Calculated properties

Crystal	Symmetry	System	expt.	Functional	Remark	Result
rhombohedral Sn3Au2	R-3c, rhombohedral	(11-20) face, 10.9 Å film	-	HSE06	-	work function 4.31 eV
monoclinic Sb4SeTe5	P2/m, monoclinic	-	-	LDA	-	reflectance at 589 nm 72.14 %; refractive index at 589 nm 4.335; extinction coefficient at 589 nm 5.813; refractive index at 193 nm 1.511; extinction coefficient at 193 nm 1.260
monoclinic BiAuSrSe3	P2_1/m, monoclinic	(010) face, 12.2 Å film	-	LDA	doubtful: it includes the strain energy of another functional's geometry	surface energy 0.61 J/m2
triclinic Sn3Ba4GeO12	P1, triclinic	-	-	LDA	doubtful: it includes the strain energy of another functional's geometry	energy of formation -2.51 eV/atom
monoclinic BiTl2AsTe4	P2/m, monoclinic	substitutional Si on the As site, 1 in 4	-	r2SCAN	-	substitution energy 0.62 eV
orthorhombic SnCu2BaSe4	Ama2, orthorhombic	-	a = 11.101 Å (single crystal, 296 K, single-crystal X-ray diffraction, on the paper's own axes)	r2SCAN	-	lattice constant a 11.08 Å; lattice constant b 11.36 Å; lattice constant c 6.788 Å
monoclinic In5Zn2Hf4	P2/m, monoclinic	-	-	r2SCAN+SOC	-	theoretical band gap 0.00 eV
ScNi2Al3	P63/mmc	Au substituting for Ni, 1 in 16	-	r2SCAN-L	doubtful: it includes the strain energy of another functional's geometry	substitution energy 0.75 eV
tetragonal Hf2Si	I4/mcm, tetragonal	-	-	LAK	-	density of states within about 0.4 eV of the Fermi level 0.358 states/eV per atom
Y2SiS	I41/amd	(110) surface, 9.9 Å film	-	PBEsol	-	density of states within about 0.2 eV of the Fermi level 0.479 states/eV per atom
tetragonal Al4Pd5Ta	P4/mmm, tetragonal	(110) face, 4.2 Å film	-	r2SCAN	doubtful	work function 4.58 eV
tetragonal AlAuTe2	I-42d, tetragonal	-	-	r2SCAN	-	volume 30.0 Å³/atom
tetragonal ReRb2FCl5	I4mm, tetragonal	-	-	r2SCAN+rVV10	-	largest spin moment on one atom 1.623 μB
cubic ZnCu4Zr	F-43m, cubic	neutral Zn vacancy, 24-atom cell	-	r2SCAN	-	density of states within about 0.4 eV of the Fermi level 0.461 states/eV per atom
Mg2PdAu6	C2/m	(010) surface, 3.9 Å film	-	r2SCAN	-	mean distance to the nearest neighbour 2.686 Å; distance between the film's outermost nuclei 2.127 Å; shortest distance between two atoms 2.579 Å
orthorhombic Fr2Se3	Cmc2_1, orthorhombic	-	-	PBEsol	-	hole mass (harmonic mean over directions) 1.811 m_e; shear modulus (Hill average) 6.34 GPa; Young's modulus (Hill average) 16.04 GPa; Poisson's ratio (Hill average) 0.265; longitudinal speed of sound in a polycrystal 1.812 km/s
tetragonal IrFeO4	I4_1md, tetragonal	substitutional Ga on the Fe site, 1 in 4	-	vdW-DF-cx	-	density of states within about 0.4 eV of the Fermi level 0.525 states/eV per atom; spin polarisation near the Fermi level -13.70 %; net spin moment of the cell 1.227 μB; largest spin moment on one atom 1.309 μB
monoclinic Ti5ZrC6	C2/m, monoclinic	(010) face, 13.9 Å film	-	HISS	doubtful: it includes the strain energy of another functional's geometry	surface energy 4.23 J/m2
HfNb2TiO8	Pm	neutral O vacancy (site 1 of 8), 24-atom cell, from the pure elements	-	r2SCAN+D3(BJ)	-	defect formation energy 5.72 eV
monoclinic Pt2HfS2Se4	C2/m, monoclinic	2D slab, 1 layer	-	MS-PBEl	-	theoretical band gap 1.21 eV
cubic Ga4Mn3YO12	Im-3, cubic	-	-	PBEsol+DMFT	not the ground state	theoretical band gap 3.47 eV
monoclinic Sn3Si5C3Ge5	Pm, monoclinic	substitutional P on the Ge site (site 1 of 5), 1 in 10	-	r2SCAN	-	lattice constant a 6.562 Å; lattice constant b 3.762 Å; lattice constant c 12.50 Å; mean distance from the doped site to its 4 nearest neighbours 2.316 Å; change in volume per atom -1.007 %
rhombohedral FeLa	R-3m, rhombohedral	substitutional Ca on the La site, 1 in 14	-	HISS	-	density of states within about 0.4 eV of the Fermi level 0.630 states/eV per atom; spin polarisation near the Fermi level -6.37 %; net spin moment of the cell 29.54 μB; largest spin moment on one atom 2.870 μB
Sc3Mn2PdGe3	Amm2	-	-	MACE-MPA-0 (machine-learned potential)	not the ground state; without LO-TO splitting	top optical phonon 246 cm-1